Computed values

Q: What does CHGNet 0.3.0 (machine-learned potential) give for coloradoite (mercury telluride) (using the CdTe cell parameters)?
A: The G$_{H}$ is 0.79 GPa, the Young's modulus E in the Hill approximation is 2.35 GPa, the C11 is 29.37 GPa, the C12 is 28.06 GPa, the C44 is 0.90 GPa and the polycrystalline Poisson's ratio ν (Hill average) is 0.486.
Experiment gives unstrained HgTe (F-43m) a shear modulus of 14.6 GPa (290 K, Hill average from single-crystal stiffnesses), a Young's modulus of 39.4 GPa (290 K, Hill average from single-crystal stiffnesses) and a Poisson's ratio of 0.344 (isotropic average of measured elastic constants). Experiment gives unstrained HgTe (zinc blende, F-43m) a C44 of 21.1 GPa (300 K). Experiment gives unstrained HgTe (zincblende, F-43m) a C11 of 54.8 GPa (290 K) and a C12 of 38.1 GPa (290 K).

Task: estimate the WC result for Sn$_{2}$Mg$_{3}$As$_{2}$O$_{2}$ (space group I4/mmm).
Answer: average DOS within approximately ±0.2 eV of the Fermi level 0.049 states/eV per atom, G$_{H}$ 37.54 GPa, Young's modulus E in the Hill approximation 94.84 GPa, C11 135.9 GPa, C12 66.77 GPa and C13 35.40 GPa

Task: estimate the r²SCAN+D3(BJ)-ATM result for InGa$_{3}$Te$_{2}$Se$_{2}$ (space group P3m1).
Answer: V/N 28.8 Å3/atom

Task: estimate the PBE result for Fe$_{3}$Co$_{8}$Pd (space group P2/m).
Answer: average DOS within approximately ±0.4 eV of the Fermi level 1.062 states/eV per atom, DOS spin polarization near E$_{F}$ -45.91 % and maximum atom-resolved spin moment 2.660 μB

Task: estimate the MACE-MPA-0 (machine-learned potential) result for niobium monocarbide (NbC) (space group P6$_{3}$/mmc).
Answer: lowest zone-center optical phonon frequency (negative if imaginary) 155.2 cm-1

Task: estimate the PBEsol result for CuPt-ordered In$_{2}$PAs (uniaxial strain ∥ [0001]: -1%).
Answer: energy relative to the unstrained structure 0.790 meV per atom and uniaxial stress (tension positive) -0.947 GPa

Q: What does RPBE give for Al$_{6}$N$_{5}$P (space group P3m1) (+2% biaxial strain parallel to (0001))?
A: The average DOS within approximately ±0.4 eV of the Fermi level is 0.044 states/eV per atom.

Q: What does optB88-vdW give for Cs$_{2}$MnFeS$_{4}$ (space group Imm2) (-3% biaxial strain parallel to (001), zero out-of-plane strain) (remark: not the ground state)?
A: The maximum atom-resolved spin moment is 2.172 μB.

Q: What does PBEsol give for Au$_{2}$CuSn$_{3}$ (space group R-3c) (under an applied pressure of 4.5 GPa)?
A: The a-axis lattice constant is 7.317 angstrom, the c is 15.78 angstrom, the mass density is 11.08 g/cm³, the average nearest-neighbour interatomic distance is 2.650 angstrom, the shortest Cu–neighbor distance in the first coordination shell is 2.570 angstrom and the longest Cu bond length in the first coordination shell is 2.757 angstrom.

Task: estimate the HSE06 result for SrPbAsI (space group Pmm2) (at 1.5 GPa).
Answer: calculated smallest direct gap 1.643 eV

Task: estimate the r2SCAN result for zinc-blende CdTe (space group F-43m) (+0.75% biaxial strain in the (001) plane).
Answer: V/N 35.4 Å3/atom
In experiments on unstrained CdTe (F-43m), the volume is 34.01 Å³/atom (diffraction).

Q: What does LDA give for Ga$_{6}$N$_{3}$P$_{2}$As (space group P3m1)?
A: The average DOS within approximately ±0.4 eV of the Fermi level is 0.076 states/eV per atom.